C54 TiSi2 in Fddd / GGA-PBE / DOS within ~0.2 eV of E$_F$ 0.373 states/eV per atom
rock salt LaS, ε$_{biax}$ = -2% in the (001) plane / GGA-PBEsol / ab-plane electron-phonon resistivity at 300 K 12.28 uOhm cm / phonon contribution to the c-axis resistivity at 300 K 14.63 uOhm cm / λ$_e$-ph 0.359 / electron mean free path λ (300 K) 8.798 nm [measured: unstrained LaS (NaCl type, Fm-3m): resistivity = 30 μΩ cm]
ordered Mg$_{0.25}$Zn$_{0.75}$Se in I$\bar{4}$2m, no. 121 / GGA-PBEsol / heat of formation -0.79 eV per atom
BaMg$_2$SbAs in C2/m, no. 12 / DFT-LDA / heat of formation -0.89 eV per atom
calcite-type ScBO$_3$, pressure: 3 GPa / PET-MAD-S 1.6 (machine-learned potential) / Tr(κ$_L$)/3 at 300 K 17.09 W/m-K / phonon thermal conductivity κ$_{ph}$ in the plane normal to c at 300 K 16.79 W/m-K / κ$_L$ along the c axis at 300 K 17.68 W/m-K / orientation-averaged phonon thermal conductivity at 300 K for isotopically pure material 17.24 W/m-K [measured: ScBO3 (R-3c) at ambient pressure: thermal conductivity = 23 W/(m K) (along c, 300 K, absolute steady-state longitudinal heat flow)]
beta-NiAl / GGA-PBE / DOS within ~0.4 eV of E$_F$ 0.426 states/eV per atom
InBN2 in P-4m2, +1% biaxial strain in the (110) plane / HSE06@PBE / calculated minimum direct band gap 1.855 eV
beta-SrCN$_2$ in R$\bar{3}$m, no. 166, ε$_{biax}$ = +1.6% in the (0001) plane / DFT-LDA / average electron effective mass 0.58 m_0
NaLi$_2$F$_3$ in Immm, no. 71 / PBE+D3(BJ) / atomic volume 9.7 Å³ per atom
LiF in Fm-3m, +1.5% uniaxial strain along [001], other dimensions held / r²SCAN (remark: doubtful) / hole eff. mass (directional harmonic avg.) 2.283 m_0
rock-salt NaBr in Fm-3m / PBEsol+D3 / calculated VBM–CBM gap 4.31 eV [measured: band gap = 7.1 eV]
α-Mg, pressure: 2 GPa / r²SCAN / DOS within ~0.2 eV of E$_F$ 0.357 states/eV per atom / mean Fermi speed 9.929 10⁵ m/s / directionally averaged bare plasma frequency 7.317 eV / bare in-plane plasma frequency ω$_p$,ab 7.160 eV / c-axis Drude plasma frequency 7.620 eV / product of resistivity and electron mean free path, averaged over directions 10.49 10⁻¹⁶ Ω m²